Simulation summary

Within r2SCAN meta-GGA, Ba8IrAu3 (space group C222) is found to have a resistivity times mean free path along worst axis of 64.6 ×10⁻¹⁶ Ω m².
Within r2SCAN meta-GGA, CrMo3Ta4 (space group No. 123) is found to have a field gradient Vzz (Cr) of -1.21 ×10²¹ V/m², a field gradient's asymmetry (Cr) of 0.00, a quadrupole coupling size (Cr) of 4.37 MHz and a highest NQR line (Cr) of 2.19 MHz.
Within r2SCAN+U, Sr2RhPuO6 (space group P21/c) is found to have an other spins edge below the valence band top of 0.10 eV and an other spins edge above the conduction band bottom of 0.91 eV.
ZrSnSe3S (space group Pmn21) was studied in r2SCAN+rVV10 shifted to the HSE06 gap, where its refractive index at long wavelengths equals 3.14, its electronic permittivity equals 9.84, its refractive index at 589 nm equals 3.74, its birefringence at long wavelengths equals 0.487, its birefringence at 589 nm equals 1.444 and its onset of direct absorption at 1 per μm equals 1.12 eV.
AgGdBaSeS2 (space group No. 63) was studied in r2SCAN+rVV10, where its electrons per atom (filled shells, Ag 4d) equals 9.8, its band centre from the valence band top (filled shells, Ag 4d) equals -3.91 eV, its electrons per atom (filled shells, Ba 5p) equals 6.0, its band centre from the valence band top (filled shells, Ba 5p) equals -12.67 eV, its electrons per atom (filled shells, Gd 5d) equals 1.9 and its electrons per atom (filled shells, Gd 4f) equals 7.1.
Within r2SCAN meta-GGA, Zn3Ni2Sc2 (space group No. 12) is found to have a mean Bader charge (Sc) of 1.54 e, a mean Bader charge (Ni) of -1.08 e and a mean Bader charge (Zn) of -0.30 e.
Within r2SCAN meta-GGA, SnPdAg2F8 (space group No. 2) is found to have a mean Bader basin volume (Ag) of 19.6 Å³, a mean Bader basin volume (Pd) of 19.7 Å³, a mean Bader basin volume (Sn) of 9.4 Å³ and a mean Bader basin volume (F) of 14.2 Å³.
Sc6SiS4 (space group No. 63) was studied in HSE06 hybrid DFT, where its theoretical band gap equals 0.00 eV.
Within r2SCAN meta-GGA, GaInPd6 (space group No. 123) is found to have a reflectance (450 nm) of 59 %, a reflectance (550 nm) of 67 %, a reflectance (633 nm) of 67 % and a reflectance (650 nm) of 66 %.
Experimentally, Bi2O2IBr (alloy, P4/nmm) has a band gap of 1.81 eV (diffuse-reflectance absorption edge). Bi2O2IBr (space group P4mm) was studied in HSE06 hybrid DFT, where its theoretical band gap equals 2.31 eV.
Within r2SCAN meta-GGA, CuNiMg2 (space group No. 123) is found to have a states at the Fermi level of 0.37 per eV per atom.
Within r2SCAN meta-GGA, AgRa2O3 (space group No. 71) is found to have a states at the Fermi level of 0.10 per eV per atom.
Within r2SCAN meta-GGA, SnY6Si2 (space group No. 71) is found to have an electrons per atom (filled shells, Y 4d) of 2.1, a band centre from the Fermi level (filled shells, Y 4d) of -1.61 eV, an electrons per atom (filled shells, Sn 5s) of 1.3, a band centre from the Fermi level (filled shells, Sn 5s) of -7.69 eV, an electrons per atom (filled shells, Sn 5p) of 3.1 and a band centre from the Fermi level (filled shells, Sn 5p) of -2.36 eV.
Pt2PuGeH (space group No. 63) was studied in r2SCAN meta-GGA, where its electrons per atom (filled shells, Pu 6d) equals 2.3, its band centre from the Fermi level (filled shells, Pu 6d) equals -3.69 eV, its electrons per atom (filled shells, Pu 5f) equals 5.4, its band centre from the Fermi level (filled shells, Pu 5f) equals -1.10 eV, its electrons per atom (filled shells, Pt 5d) equals 9.0 and its band centre from the Fermi level (filled shells, Pt 5d) equals -3.79 eV.
Within r2SCAN meta-GGA, Zn7Mg2La3 (space group No. 166) is found to have an elastic constant (C11) of 72.9 GPa, an elastic constant (C12) of 56.2 GPa, an elastic constant (C13) of 43.0 GPa, an elastic constant (C33) of 98.5 GPa, an elastic constant (C44) of 24.1 GPa and an elastic constant (C14) of 2.9 GPa.
Ga2AgRbBr8 (space group No. 147) was studied in r2SCAN+rVV10, where its mean electron effective mass equals 0.38 electron masses.
Within r2SCAN+U, Cu3CrP4O16 (space group No. 6) is found to have a mean Bader charge (Cu) of 1.39 e, a mean Bader charge (Cr) of 2.13 e, a mean Bader charge (P) of 3.87 e and a mean Bader charge (O) of -1.36 e.
Within HSE06 hybrid DFT, AuRb5Sb2 (space group No. 166) is found to have a theoretical band gap of 1.43 eV.
Within r2SCAN meta-GGA, SnAlAu6 (space group No. 12) is found to have a volume of 18.6 Å³ per atom.
CaThB2O6 (space group No. 148) was studied in r2SCAN meta-GGA, where its electron density of states mass equals 2.7 m_e, its effective density of conduction states at 300 K equals 1.1e+20 per cm³, its distance to the next conduction band equals 0.28 eV, its hole mass equals 5.0 m_e, its hole density of states mass equals 9.0 m_e and its effective density of valence states at 300 K equals 6.7e+20 per cm³.
C8H8CuN10O4 (space group No. 14) was studied in HSE06 hybrid DFT, where its sizes of the largest moments within atomic spheres (Cu) equals 0.76 μB.
Within r2SCAN+rVV10 shifted to the HSE06 gap, NaRb3Cs4Br8 (space group No. 166) is found to have a refractive index at long wavelengths of 1.63, an electronic permittivity of 2.64, a refractive index at 589 nm of 1.65, a birefringence at long wavelengths of 0.003, a birefringence at 589 nm of 0.004 and a Abbe number of 37.
CuCoCa2N (space group No. 123) was studied in r2SCAN meta-GGA, where its nearest neighbours (Co–N) equals 1.76 Å, its nearest neighbours (Ca–N) equals 2.49 Å and its nearest neighbours (Ca–Cu) equals 3.05 Å.
Within r2SCAN+U shifted to the HSE06 gap, Mo4O11 (space group No. 1) is found to have a theoretical onset above band gap of 0.17 eV, an onset of direct absorption at 10 per μm of 1.11 eV, a direct absorption at 589 nm of 20 per μm and an efficiency of an ideal solar cell 0.5 μm thick by direct absorption of 17.3 %.